Calculated properties

1. Mn<sub>3</sub>Fe<sub>2</sub>Si<sub>3</sub> (P6<sub>3</sub>/mcm, hexagonal): r²SCAN bulk modulus B 161 GPa
2. CaCu(SeO<sub>3</sub>)<sub>2</sub> (C2/c, monoclinic), temperature: 300: Boltzmann equation in PET-OMat, on a structure that the potential relaxed and DFT didn't (remark: without scattering by spins) lattice thermal conductivity κ<sub>b</sub> at 300 K from BTE calculations with an ML potential 2.78 W m⁻¹ K⁻¹, phonon thermal conductivity along the c axis at 300 K from the BTE with an ML potential 2.03 W m⁻¹ K⁻¹
3. Ba<sub>3</sub>W<sub>2</sub>O<sub>9</sub> (R-3c, rhombohedral): r²SCAN theoretical Kane energy at the minimum direct band gap 0.02 eV
4. InAlS<sub>3</sub> (P6<sub>1</sub>, hexagonal): r2SCAN+rVV10 theoretical Kane energy at the minimum direct band gap 1.02 eV
5. CaTi<sub>2</sub>SnO<sub>6</sub> (Amm2, orthorhombic): HSE theoretical bandgap energy 2.8 eV
6. TlPt<sub>2</sub>Se<sub>3</sub> (P-3m1, trigonal): r²SCAN shear modulus 19 GPa, modulus of elasticity 47 GPa
7. TlIn<sub>3</sub>Se<sub>4</sub> (I422, tetragonal): r2SCAN+rVV10 mean atomic volume 28 Å³ per atom
8. TiS<sub>3</sub> (P2<sub>1</sub>/m, monoclinic): r2SCAN+rVV10 aa component of the lattice thermal conductivity tensor at 300 K (BTE with r2SCAN force constants) 7.64 W m⁻¹ K⁻¹, κ<sub>lat</sub>,b (300 K, BTE, r2SCAN) 15.96 W m⁻¹ K⁻¹, phonon thermal conductivity along the c axis at 300 K from r2SCAN Boltzmann transport calculations 1.77 W m⁻¹ K⁻¹, r2SCAN BTE mean free path Λ<sub>50</sub> at 50% thermal conductivity accumulation at 300 K 33.8 nm, average lattice thermal conductivity κ<sub>L</sub> at 300 K without isotope scattering (Boltzmann transport equation, r2SCAN) 8.48 W m⁻¹ K⁻¹, r2SCAN BTE 4ph share of heat-carrying phonon scattering at T = 300 K 12.0 % [experiment: thermal conductivity = 3.7 W/(m K) (polycrystal, 95% dense, 325 K, laser flash diffusivity)]
9. Y<sub>2</sub>Ir<sub>2</sub>Sn (P4/mbm, tetragonal), element: Sn: r2SCAN+rVV10, harmonic r2SCAN frequency of the lowest optical mode at Γ (negative values denote imaginary frequencies) 46 cm⁻¹, r2SCAN maximum zone-center phonon frequency without the nonanalytic correction 205 cm⁻¹, r2SCAN minimum phonon frequency ω<sub>min</sub> over cell-doubling modes (< 0 if imaginary) -26 cm⁻¹, max. imag. phonon freq. (r2SCAN, listed as negative, 0 if none) -26 cm⁻¹, highest phonon frequency calculated with r2SCAN 205 cm⁻¹
10. Ni5B2 (C2/c): r²SCAN shear modulus 86 GPa, modulus of elasticity 232 GPa
11. wurtzite-derived Zn<sub>3</sub>MoN<sub>4</sub>, temperature: 300, grain: 20, mass of: Zn, mass: 24.3: Boltzmann equation in r2SCAN, with Zn's mass set to 24.3 orientation-averaged phonon thermal conductivity at 300 K from the Boltzmann transport equation using r²SCAN and a modified mass for one element 45.12 W m⁻¹ K⁻¹, maximum directional κ<sub>L</sub> at 300 K from the r2SCAN phonon Boltzmann transport equation with one element's mass modified 47.99 W m⁻¹ K⁻¹, lattice thermal conductivity along the least conductive direction at 300 K (BTE, r2SCAN, one element's atomic mass modified) 40.78 W m⁻¹ K⁻¹, ratio of maximum to minimum directional lattice thermal conductivity at 300 K from the Boltzmann transport equation with r2SCAN and an altered atomic mass for one element 1.18, isotopically pure average lattice thermal conductivity at 300 K (r2SCAN, BTE, one element's mass changed) 48.15 W m⁻¹ K⁻¹, average frequency-normalised phonon broadening at 300 K from Boltzmann transport in r2SCAN with a modified mass for one element 1.00 %
12. Y<sub>3</sub>Te<sub>3</sub>S (I4<sub>1</sub>32, cubic): r²SCAN bulk modulus B 47 GPa
13. NaCaIn<sub>4</sub> (P-6m2, hexagonal): r²SCAN formation enthalpy -0.4 eV atom⁻¹
14. Sc4NiAu3 (P4/mmm), (110) surface, no spin: r²SCAN surface energy 1.2 J/m²
15. PbGa<sub>2</sub>O<sub>4</sub> (Ama2, orthorhombic): r²SCAN strongest IR peak position 437 cm⁻¹, band strength A of the most intense infrared absorption 651 km/mol per formula unit, volume-normalized sum of all IR mode intensities 42.51 km/mol per Å³, IR intensity ratio I<sub>max</sub>/ΣI 14 %, frequency of the highest optical mode at q = 0 neglecting LO–TO splitting 783 cm⁻¹
16. Cu2GaAlTe4 (I-4), gap: HSE06, wavelength: 1550, thickness: 500: r2SCAN with independent particles and HSE06's gap variation of the optical absorption onset with polarisation 0.06 eV, absorption coefficient at 1550 nm 0.00 per μm, photovoltaic efficiency limit for an absorber thickness of 500 nm 21.8 %, independent-particle electronic dielectric constant 8.80